DFT results

DFT-PBEsol gives hcp metallic silver a DOS within ~0.2 eV of E_F of 0.286 states/eV per atom and a Fermi-surface average of v_F of 13.35 10⁵ m/s.
GW (G0W0 from PBE) gives Si (space group C2/m) a theoretical band gap of 0.75 eV. In experiments on Si (adamantine, Fd-3m), the band gap is 1.12 eV (300 K).
DFT-PBE gives Ti2VMoN4 (space group Cm) (+1.2% biaxial strain in the (010) plane) a maximum distance from V to its first-shell neighbors of 2.268 Å and an out-of-plane strain normal to (010) of -0.796 %.
DFT-PBEsol predicts that ScAl3O6 (space group R3) (remark: without LO-TO splitting) has a highest Γ-point phonon frequency of 708 cm⁻¹.
DFT-PBEsol gives a sheet of SnSeTe an average nearest-neighbor distance of 2.836 Å, a z_max − z_min of the atomic positions of 3.951 Å, a unit cell dimension a of 3.707 Å, a cell length b of 6.752 Å and an average Sn-site bond length (8 nearest neighbors) of 3.085 Å.
DFT-PBEsol gives CoNi3 (space group R-3m) a formation energy per atom of 0.00 eV atom⁻¹.
PET-OMAD-S (machine-learned potential) predicts that chalcopyrite zinc silicon diarsenide (space group I-42d) has an arithmetic mean of the Voigt and Reuss shear moduli of 43.70 GPa, a Hill-averaged Young's modulus of 108.8 GPa, an elastic modulus C11 of 111.1 GPa, an elastic modulus C12 of 50.94 GPa, an elastic modulus C13 of 52.00 GPa and an elastic modulus C33 of 108.5 GPa.
DFT-PBEsol gives 3C-carborundum (+1% biaxial strain in the (111) plane) an E_strained − E_unstrained of 3.689 meV per atom and an average in-plane stress (tensile positive) of 5.676 GPa.
DFT-r2SCAN predicts that IrCu (space group P-6m2) has a DOS within ~0.2 eV of E_F of 1.166 states/eV per atom and a Fermi-surface average of v_F of 3.036 10⁵ m/s.
DFT-PBEsol gives Al2CS (space group R3m) a B_0 of 96 GPa.
DFT-PBEsol gives GaAl2BAs4 (space group Cm) a theoretical smallest direct gap of 0.226 eV.
revPBE gives B2 TiRh a mean atomic volume of 15.3 Å^3/atom. As measured, TiRh (P4/mmm) has a volume of 14.95 Å³/atom (diffraction).
EAM (force field) predicts that B2 CoFe (+3% uniaxial strain along [111]) has a mean atomic volume of 11.6 Å^3/atom. Experiment gives unstrained CoFe (Pm-3m) a volume of 11.66 Å³/atom (diffraction).
DFT (LDA) gives Ge2SbAlTe5 (space group P3m1) (remark: doubtful: it includes the strain energy of another functional's geometry) a formation energy per atom of -0.15 eV atom⁻¹.
DFT-PBEsol predicts that Pb3Ti2SnO9 (space group P4mm) (+1.5% biaxial strain in the (001) plane, other dimensions held) has an E_strained − E_unstrained of 5.638 meV per atom and an average in-plane stress (tensile positive) of 4.933 GPa.
MACE-MPA-0 (machine-learned potential) predicts that PbZnTe2 (space group P-4m2) has a formation energy per atom of -0.30 eV atom⁻¹.
PBE0@PBE predicts that an isolated sheet of tungsten(IV) selenide (WSe2) (on the lattice of WS2) has an E_vac − E_CBM of 2.96 eV.
MACE-MPA-0 (machine-learned potential) gives IrRhCo2 (space group R-3m) an elastic modulus C44 of 115.2 GPa, a Poisson's ratio (Voigt–Reuss–Hill average) of 0.267, a polycrystalline longitudinal sound velocity of 5.720 km/s, a speed of sound (shear waves, polycrystal) of 3.226 km/s and a Debye temperature Θ_D from the average sound velocity of 454.6 K.
GFN1-xTB (tight binding) predicts that Ti2C (space group Fd-3m) (+1.5% biaxial strain in the (001) plane) has an E_strained − E_unstrained of 5.382 meV per atom and an average in-plane stress (tensile positive) of 4.040 GPa.
LAK predicts that MgGeNP (space group P3m1) (-1% uniaxial strain along [11-20]) has an effective mass of electrons of 0.34 mₑ.
CHGNet 0.3.0 (machine-learned potential) predicts that Co3O4 (space group Fd-3m) (remark: without LO-TO splitting) has a highest Γ-point phonon frequency of 431 cm⁻¹. In the lab, it shows a highest zone-centre phonon of 691 cm⁻¹ (normal cubic spinel, Raman).
DFT-PBE predicts that ordered Hf0.5Ti0.5O2 (space group Pmmn) has a formation energy per atom of -3.11 eV atom⁻¹. In the lab, HfTiO4 (orthorhombic alpha-PbO2 type, disordered, Pbcn) shows a formation enthalpy of -2034 kJ/mol, or -3.513 eV/atom (powder, 298 K, oxide-melt solution calorimetry with tabulated oxide enthalpies).
DFT-PBE gives Mo3Fe2B (space group P4132) a formation energy per atom of 0.07 eV atom⁻¹.
DFT (LDA) gives CdSnSe2 (space group P4mm) (on the lattice of CdSnS2) a DOS within ~0.2 eV of E_F of 0.324 states/eV per atom and a Fermi-surface average of v_F of 4.276 10⁵ m/s.
DFT-PBEsol gives ZrV2N3 (space group Immm) (on the lattice of ZrTi2N3) an average nearest-neighbor distance of 2.082 Å and an average V-site bond length (6 nearest neighbors) of 2.152 Å.
DFT-PBE gives monoclinic dilithium carbonate (-1.5% biaxial strain in the (100) plane) a lowest zone-center optical phonon frequency (negative if imaginary) of 98.50 cm⁻¹, an average electronic part of the relative permittivity of 2.408 and a long-wavelength index of refraction (isotropic average) of 1.552. Measurements on unstrained Li2CO3 (monoclinic, C2/c) find a refractive index of 1.43 (at 589 nm, lower of two listed values).
DFT-PBE predicts that a sheet of ZrMo2O8 (+2% biaxial strain in its plane) has an effective mass of electrons of 0.65 mₑ.
SCAN predicts that ordered In0.875Al0.125As (space group P-42m) (remark: doubtful: it includes the strain energy of another functional's geometry) has a formation energy per atom of -0.36 eV atom⁻¹.
rev-vdW-DF2 predicts that Sb2Se3 (space group C2/m) has a mean atomic volume of 27.2 Å^3/atom. Measurements on Sb2Se3 (Pnma) find a volume of 26.92 Å³/atom (diffraction).
PW91 gives TiTaN (space group Cmmm) (+1.8% shear strain between [100] and [001]) a DOS within ~0.2 eV of E_F of 0.553 states/eV per atom, an E_strained − E_unstrained of 1.819 meV per atom and a tangential stress of 2.466 GPa.
PBE+D3(BJ) predicts that SbTaBi2Cl2 (space group P-6m2) has a calculated density of 9.152 g/cm^3, an average nearest-neighbor distance of 2.961 Å, a unit cell dimension a of 3.336 Å, a cell length c of 14.90 Å and an average Bi-site bond length (3 nearest neighbors) of 3.039 Å.
PET-OMAD-S (machine-learned potential) gives wurtzite indium monoantimonide (space group P63mc) (+0.75% uniaxial strain along [1-100]) an E_strained − E_unstrained of 0.321 meV per atom and a uniaxial stress σ (positive in tension) of 0.399 GPa.